Calculated properties

We ran SevenNet-0 (machine-learned potential) on TiIrRuSn [I-4m2] (remark: doubtful: it relaxed to a cell whose proportions differ from the given one's by over 8%) and found that its incompressibility is 203 GPa.
We ran PET-OMat-S (machine-learned potential) on monoclinic CdHgZnS3 [Cm] and found that its incompressibility is 56 GPa.
We ran PET-OMAD-S (machine-learned potential) on monoclinic BeZn4Se4Te [Cm] and found that its incompressibility is 61 GPa.
We ran PET-MAD-S 1.6 (machine-learned potential) on trigonal SrPb2Te3 [P-3m1] and found that its incompressibility is 38 GPa.
When monoclinic Sr2PtI [P21/m] is calculated with r²SCAN, the incompressibility is 32 GPa.
When Co3Ag2Sn [C2/m] is calculated with PET-OMat-S (machine-learned potential), the incompressibility is 104 GPa.
We ran SevenNet-l3i5 (machine-learned potential) on cubic Y2Ir6B [Fm-3m] and found that its incompressibility is 194 GPa.
We ran PET-OMat-S (machine-learned potential) on tetragonal ScZrCoZn [P4mm] and found that its incompressibility is 97 GPa.
We ran PBEsol on monoclinic Hf3ZrZn2N2 [Cm] and found that its incompressibility is 149 GPa.
We ran PBEsol on orthorhombic Ti3Mo2Zn [Cmmm] and found that its incompressibility is 161 GPa.
When trigonal La2Au [P-3m1] is calculated with PET-OMat-S (machine-learned potential), the incompressibility is 34 GPa.
When monoclinic CuGaO2 [C2/m] is calculated with PBEsol, the incompressibility is 167 GPa. In the lab, CuGaO2 (delafossite, R-3m) shows a bulk modulus of 202 GPa (powder).
When tetragonal YRh4CuGa2 [P4/mmm] is calculated with PBEsol, the incompressibility is 183 GPa.
We ran PBEsol on BeZnCd2Se4 [P-42m] and found that its incompressibility is 61 GPa.
We ran PET-OMAD-S (machine-learned potential) on tetragonal Zr2Ta2Cu [I4/mmm] and found that its incompressibility is 128 GPa.
We ran r²SCAN on monoclinic Cs2PbZn2Se4 [C2/m] and found that its incompressibility is 27 GPa.
We ran LDA on monoclinic CdAt3 [C2] and found that its incompressibility is 12 GPa.
When hexagonal Nb4InGaC2 [P-6m2] is calculated with MACE-MPA-0 (machine-learned potential), the incompressibility is 162 GPa.
When tetragonal Zn4SeSPo2 [I-4] is calculated with PBEsol, the incompressibility is 55 GPa.
When tetragonal ordered GaAs0.25Sb0.75 [P-4m2] is calculated with PBEsol, the incompressibility is 54 GPa.
When hexagonal BaCaOS [P63mc] is calculated with PBEsol+U+D4, the incompressibility is 54 GPa.
We ran PET-OMat-S (machine-learned potential) on Ti2ZrAl6 [P6/mmm] and found that its incompressibility is 100 GPa.
We ran SevenNet-l3i5 (machine-learned potential) on orthorhombic Mg3Ta2NbPt6 [Cmmm] and found that its incompressibility is 122 GPa.
We ran r²SCAN on cubic Ra2ScBiO6 [Fm-3m] and found that its incompressibility is 133 GPa.